First-principles data

SrCu2Ge in R-3m, no. 166; MACE-MPA-0 (machine-learned potential); volume per atom: 21 Å^3/atom
IrSF in P3m1, no. 156, at 6 GPa; PBEsol+D3(BJ)-ATM+SOC; volume per atom: 14 Å^3/atom
ordered W0.5Mo0.5Si2 in P4/nmm, no. 129; DFT (r2SCAN); volume per atom: 13 Å^3/atom
Hf2PdGa in Fm-3m, no. 225; vdW-DF3-opt2; volume per atom: 18 Å^3/atom
Fr2Mn2BrCl5 in Amm2, no. 38, +2.4% uniaxial strain along [100]; r2SCAN+rVV10 (remark: not the ground state); volume per atom: 30 Å^3/atom
Pb3ZnSeTe3 in Pm, no. 6; HSE03; volume per atom: 36 Å^3/atom
SrCaLa4In2N2 in I4/mmm, no. 139, +2.4% uniaxial strain along [110]; CHGNet 0.3.0 (machine-learned potential); volume per atom: 27 Å^3/atom
VGe3S8 in Immm; MACE-MPA-0 (machine-learned potential) (remark: not the ground state); volume per atom: 20 Å^3/atom
CsVOBrCl3 in P1, no. 1; PET-OMAD-S (machine-learned potential); volume per atom: 28 Å^3/atom
MgCdSc8Zr2 in I4/mmm, no. 139, +1.6% biaxial strain in the (110) plane; PET-OMat-S (machine-learned potential); volume per atom: 24 Å^3/atom
CuAsSe in P-3m1; r2SCAN+D3(BJ); volume per atom: 21 Å^3/atom [experiment: CuAsSe (Pbcn): volume = 21.29 Å³/atom (diffraction)]
TaPd2 in Immm, no. 71, -0.75% uniaxial strain along [001]; DFT-PBEsol; volume per atom: 15 Å^3/atom [experiment: unstrained TaPd2 (Immm): volume = 15.36 Å³/atom (diffraction)]
MnZnTe2 in P-4m2; LDA+U; volume per atom: 27 Å^3/atom
CaZnOS in P63mc, no. 186; PBEsol+D3; volume per atom: 17 Å^3/atom
RhPt3 in Pm-3m; hybrid DFT (HSE06); volume per atom: 15 Å^3/atom
YIr4In in F-43m; DFT (LDA); volume per atom: 17 Å^3/atom
Ga5NP3As in Imm2; DFT (r2SCAN); volume per atom: 19 Å^3/atom
VAl2 in P6/mmm, no. 191; TM; volume per atom: 14 Å^3/atom
Pb3SnS4 in P4/mmm, no. 123; vdW-DF; volume per atom: 29 Å^3/atom
Cd2Hg2SSe3 in P3m1, no. 156; Stillinger-Weber (force field); volume per atom: 27 Å^3/atom
TlAlPAs in Cc; DFT (r2SCAN); volume per atom: 25 Å^3/atom
Ge2Sn4SiC in Amm2, no. 38, +1.6% uniaxial strain along [100]; r2SCAN+D3(BJ)-ATM; volume per atom: 25 Å^3/atom
Pd2CuSn in I4/mmm, no. 139, -3% biaxial strain in the (010) plane; hybrid DFT (HSE06); volume per atom: 15 Å^3/atom
AcSBr in P4/nmm, no. 129, +1.2% uniaxial strain along [001]; hybrid DFT (HSE06); volume per atom: 32 Å^3/atom
Cu2GaBS4 in I-4, no. 82, +3% uniaxial strain along [100]; LC-ωPBE; volume per atom: 16 Å^3/atom
ZrPdSi2 in R-3m; SG4; volume per atom: 16 Å^3/atom
LiSn2I5 in C2, no. 5; DFT-PBEsol; volume per atom: 38 Å^3/atom
KYSeTe in R3m, no. 160; DFT (r2SCAN); volume per atom: 32 Å^3/atom
V2Ta3 in R-3m, no. 166; MACE-MPA-0 (machine-learned potential); volume per atom: 16 Å^3/atom
In4PAsSb2 in Pmm2, no. 25, at 6 GPa; r2SCAN+D3(BJ); volume per atom: 28 Å^3/atom
Mg4GeSe5 in I4/m, no. 87; HISS; volume per atom: 21 Å^3/atom
SnSi3O8 in C2/m; DFT-PBEsol; volume per atom: 9 Å^3/atom